{"compound": "tetragonal Pb₂ZnF₆", "space_group": "I4/mmm", "method": "LDA", "V/N [A^3/atom]": 12.9}
{"compound": "Ga2Al3P5", "space_group": "Cm", "system": "+1.5% uniaxial strain along [100]", "method": "r2SCAN", "calculated bandgap energy [eV]": 1.83}
{"compound": "orthorhombic In₄B₃P₇", "space_group": "Imm2", "method": "PBEsol", "calculated lowest direct bandgap [eV]": 0.311}
{"compound": "tetragonal Rh₂CoBi", "space_group": "I4/mmm", "method": "HSE06", "remark": "doubtful: it relaxed to a cell whose proportions differ from the given one's by over 8%", "calculated bandgap energy [eV]": 0.00}
{"compound": "cubic NaAc₂FeSe₆", "space_group": "Fm3̄m", "method": "LDA (VWN)", "density of electronic states g(E) within roughly 0.2 eV on either side of the Fermi level [states/eV per atom]": 0.826, "spin polarization ratio near the Fermi energy [%]": -43.63, "max. atomic spin moment m_s [Bohr magnetons]": 1.864}
{"compound": "rhombohedral ScPd₂Ga₄", "space_group": "R3̄m", "method": "PBEsol", "V/N [A^3/atom]": 16.4}
{"compound": "Sc4PtNi2Al", "space_group": "R-3m", "system": "-1.5% biaxial strain in the (0001) plane, other dimensions held", "method": "HSE06", "calculated bandgap energy [eV]": 0.00}
{"compound": "monoclinic PrVOSe₂", "space_group": "C2/m", "system": "biaxially strained by -1.5% in the (001) plane, cell otherwise fixed", "method": "HSE06", "magnetization M [μ_B/atom]": 0.80}
{"compound": "trigonal Cr₂BiTe₆", "space_group": "P3̄1m", "system": "ferromagnetically ordered", "method": "LDA", "magnetization M [μ_B/atom]": 0.48}
{"compound": "rhombohedral CaAl₂ZrO₆", "space_group": "R32", "method": "HSE06", "V/N [A^3/atom]": 9.8}
{"compound": "rhombohedral Ta₂Nb₃Ti₂", "space_group": "R3̄m", "method": "PET-OMat-S (machine-learned potential)", "remark": "without LO-TO splitting", "highest optical phonon frequency at Γ [1/cm]": 190}
{"compound": "tetragonal Sr₂FeTaO₆", "space_group": "P4/mmm", "system": "(001) biaxial strain, ε = +3%", "method": "LDA (VWN)", "magnetization M [μ_B/atom]": 0.37}
{"compound": "spinel TiS₂", "system": "-2.4% [001] uniaxial strain", "method": "PBEsol", "V/N [A^3/atom]": 18.4, "measured": "unstrained TiS2 (C2/m): volume 39.12 Å³/atom (diffraction)"}
{"compound": "monoclinic C₄H₈N₁₂S₆", "space_group": "P2₁/c", "method": "r2SCAN+D3(BJ)", "CBM effective mass [m0]": 2.44}
{"compound": "Nb2MnFeIr2Al2", "space_group": "P-4m2", "system": "+1.5% biaxial strain in the (001) plane, other dimensions held", "method": "LDA", "calculated bandgap energy [eV]": 0.00}
{"compound": "epsilon-Bi₂O₃", "system": "+2% uniaxial deformation along [100], cell otherwise fixed", "method": "evGW0@PBEsol", "onset of the high-absorption region (α ≥ 10/μm) [eV]": 4.068, "power reflection coefficient at 589 nm [%]": 15.70, "refractive index at 589 nm": 2.312, "extinction coefficient k at 589 nm": 0.000, "refractive index at 193 nm": 2.387, "extinction coefficient k at 193 nm": 1.587, "measured": "unstrained Bi2O3 (P21/c): refractive index 2.45 (at 589 nm)"}
{"compound": "Ag2Al", "space_group": "Pmmn", "method": "HSEsol", "density of electronic states g(E) within roughly 0.2 eV on either side of the Fermi level [states/eV per atom]": 0.289}
{"compound": "monoclinic Ti₃V₂N₄", "space_group": "C2/m", "method": "GFN1-xTB (tight binding)", "V/N [A^3/atom]": 9.0}
{"compound": "orthorhombic Li₇Cu", "space_group": "Cmmm", "system": "+3% shear, axes [010] and [100]", "method": "HSE06", "remark": "doubtful: it relaxed to a cell whose proportions differ from the given one's by over 8%", "calculated bandgap energy [eV]": 0.00}
{"compound": "TaNbZn6", "space_group": "P4/mmm", "method": "PBEsol", "incompressibility [GPa]": 144}
{"compound": "tetragonal HfMnRhFe", "space_group": "P4₂22", "method": "PBEsol", "magnetization M [μ_B/atom]": 1.06}
{"compound": "rhombohedral C₅N₄", "space_group": "R3c", "method": "r2SCAN+D3(BJ)", "remark": "doubtful", "CBM effective mass [m0]": 2.24}
{"compound": "V8Ir", "space_group": "I4/mmm", "method": "PBEsol", "density of electronic states g(E) within roughly 0.2 eV on either side of the Fermi level [states/eV per atom]": 1.083}
{"compound": "alpha-WB", "system": "+3% [100] uniaxial strain", "method": "WC", "density of electronic states g(E) within roughly 0.2 eV on either side of the Fermi level [states/eV per atom]": 0.305}
{"compound": "zinc-blende BeS", "system": "(001) biaxial strain, ε = -1%", "method": "LDA (VWN)", "directional harmonic mean hole mass ⟨1/m_h*⟩⁻¹ [m0]": 0.468}
{"compound": "rhombohedral CaIn₂SnO₆", "space_group": "R3̄", "method": "PBEsol", "V/N [A^3/atom]": 14.4}
{"compound": "monoclinic Ge₂H₄O₂SSe", "space_group": "Pc", "method": "rVV10", "V/N [A^3/atom]": 14.8}
{"compound": "Mo", "space_group": "Im-3m", "method": "PBEsol", "density of electronic states g(E) within roughly 0.2 eV on either side of the Fermi level [states/eV per atom]": 0.617, "⟨v_F⟩ [10⁵ m/s]": 8.045}
{"compound": "orthorhombic Mn₂Co₂PdPt₅Ni₆", "space_group": "Fmm2", "method": "PBEsol", "density of electronic states g(E) within roughly 0.4 eV on either side of the Fermi level [states/eV per atom]": 1.142, "spin polarization ratio near the Fermi energy [%]": -40.47, "max. atomic spin moment m_s [Bohr magnetons]": 3.510}
{"compound": "rhombohedral Co₄PtMn₃", "space_group": "R3m", "method": "r2SCAN", "remark": "doubtful", "heat of formation [eV atom⁻¹]": 0.02}
{"compound": "monoclinic Pd₂PtCd₂S₈", "space_group": "C2/m", "method": "HSE06", "calculated lowest direct bandgap [eV]": 1.232}
{"compound": "tetragonal Fe₄RhGa₅", "space_group": "P4/mmm", "method": "PBEsol", "density of electronic states g(E) within roughly 0.2 eV on either side of the Fermi level [states/eV per atom]": 0.915, "spin polarization ratio near the Fermi energy [%]": -65.62, "max. atomic spin moment m_s [Bohr magnetons]": 0.815, "MAE per atom (> 0 for easy axis) [meV atom⁻¹]": 0.012, "magneto-crystalline anisotropy energy (MAE) per volume (positive values favour an easy axis) [MJ/m³]": 0.161, "μ_orb of the most magnetic element [Bohr magnetons]": 0.034}